Computed values

MgTe (Fm3̄m), NaCl-type starting structure by PET-OMat-S (machine-learned potential) → ΔE relative to the ZB phase 63.48 meV per atom
InO₆RbZr₂ (I4̄2m), at p = 6 GPa by PBE → lowest optical-branch frequency at the BZ center (negative for an imaginary mode) -148.6 cm^-1
S₂Zr (Pca2₁) by GFN1-xTB (tight binding) → mean atomic volume 20.4 A^3/atom
ordered In₀.₅Ga₀.₅N (P3m1), +4.5% equibiaxial strain in (0001) by PBEsol → a-axis lattice constant 3.505 Å, unit-cell parameter c 16.04 Å, density 6.206 g/cc, mean NN distance 2.033 Å, shortest Ga–neighbor distance in the first coordination shell 1.935 Å, largest Ga–ligand distance in the first coordination shell 2.091 Å
Sc2InGaAl2N6 (C2), at 4 GPa by PBEsol → mean atomic volume 10.1 A^3/atom
Li₃O₄V (Pmn2₁), -0.75% equibiaxial strain in (001) by GLLB-SC → theoretical electronic band gap 6.05 eV [measured: unstrained Li3O4V (Pmn21): optical gap 3.87 eV (single crystal, UV-visible transmission edge)]
Nb2TaCo3 (Cm) by LDA (VWN) → theoretical electronic band gap 0.00 eV
PtPdSi (F-43m) by SevenNet-0 (machine-learned potential) → Hill-averaged shear modulus GH 40.47 GPa, Hill-averaged Young's modulus 112.9 GPa, elastic constant C11 228.3 GPa, elastic constant C12 155.2 GPa, elastic constant C44 43.32 GPa, νH 0.395
Hf2ZrSe6 (P-3m1), -0.8% biaxial strain in the (0001) plane by rev-vdW-DF2 → theoretical electronic band gap 0.20 eV
CdKSb (P4/nmm), +2% equibiaxial strain in (001) by PET-OMat-S (machine-learned potential) → E(ε) − E(0) 3.326 meV per atom, mean biaxial stress (tension positive) 0.770 GPa
O₈SiSnZn₄ (I4̄), -1.5% equibiaxial strain in (110) by PBEsol → theoretical electronic band gap 1.77 eV
Al6PAs3Sb2 (P3m1) by PET-OMat-S (machine-learned potential) → lowest optical-branch frequency at the BZ center (negative for an imaginary mode) 35.61 cm^-1
Ge₂Pd₂Th (I4/mmm) by r2SCAN → heat of formation -0.85 eV/atom
ordered Mg₀.₄Zn₀.₆O (Imm2), +1% equibiaxial strain in (001) by LDA → direction-averaged hole mass mh (harmonic mean) 1.272 m_e
Ba₂BiIn (Amm2), [100]–[001] shear strain: +3.6% by r2SCAN → density of electronic states g(E) within roughly 0.2 eV on either side of the Fermi level 0.513 states/eV per atom, mean Fermi speed 3.371 10⁵ m/s
CdPbTe₂ (R3̄m) by r2SCAN → mean atomic volume 31.4 A^3/atom
GeNi₂Ru₂Si₃ (Pm) by PBEsol → average of the 10 shortest interatomic distances from the Ru site 2.608 Å
Hf₂S₃Se₃Ti (P3m1), +1.2% equibiaxial strain in (0001) by PET-OMAD-S+D3(BJ) (machine-learned potential) → E(ε) − E(0) 2.589 meV per atom, mean biaxial stress (tension positive) 1.671 GPa
Al₂HfO₆Sr (R32) by PBEsol (remark: doubtful: it includes the strain energy of another functional's geometry) → heat of formation -3.13 eV/atom
Ge₄O₅ (I4/m) by PBE → density of electronic states g(E) within roughly 0.2 eV on either side of the Fermi level 0.229 states/eV per atom
LaLuO3 (P3m1) by PBEsol → mean atomic volume 14.3 A^3/atom
Cl₆MnSn (R3), +2% equibiaxial strain in (0001) by r2SCAN → largest on-site spin moment 4.414 μB
orthorhombic KNbO₃, [001]–[010] shear strain: +4.5% by PBE+D2 → mean high-frequency relative permittivity 5.185 [measured: unstrained KNbO3 (Amm2): electronic permittivity 4.5 (single crystal, at 1060 nm, square of refractive index at 1.06 um)]
In5Al2N5Sb2 (R3m) by rev-vdW-DF2 (remark: doubtful: it includes the strain energy of another functional's geometry) → heat of formation -0.10 eV/atom
F₃La₄N₃ (P2/m), -4.5% equibiaxial strain in (001) by PBE → mean atomic volume 17.5 A^3/atom
InGaPAs (Pmn21) by PET-MAD-S 1.6+D3(BJ) (machine-learned potential) → mean atomic volume 23.9 A^3/atom
SnSi5 (Imm2), -3% biaxial strain in the (001) plane by RPBE (remark: doubtful: so small a gap may close between the k-points) → theoretical electronic band gap 0.03 eV
Hf₃MoN₆Nb₂ (P3̄m1) by r2SCAN → mean atomic volume 11.0 A^3/atom
zinc blende ClCu (F4̄3m), starting from the zincblende phase by GW (G₀W₀@PBE) → theoretical minimum direct band gap 1.693 eV [measured: band gap 3.4 eV (direct)]
AlB₅GaInN₈ (Pm), (001) plane strained biaxially by -2.25%, remaining dimensions unchanged by revPBE → me* 0.98 m_e
ordered Sn₀.₅Ge₀.₅S (P4/mmm) by LAK → theoretical electronic band gap 0.00 eV
ReTe2 (Pa-3), -1.6% biaxial strain in the (110) plane by CHGNet 0.3.0 (machine-learned potential) → mean atomic volume 23.2 A^3/atom